compound & space group & theory & mean atomic volume [Å³/atom] & experiment \\
\hline
LiCdBO3 & P-1 & r2SCANh & 10.9 & volume = 10.99 Å³/atom (diffraction) \\
HgGeSe & Cmme, orthorhombic & r2SCAN+rVV10 & 23.7 & - \\
magnesium zinc oxide MgZn4O5 & P3m1, trigonal & DFT-r2SCAN & 11.8 & - \\
magnesium mercury telluride MgHgTe2 & R3m, rhombohedral & r2SCAN+rVV10 & 34.0 & - \\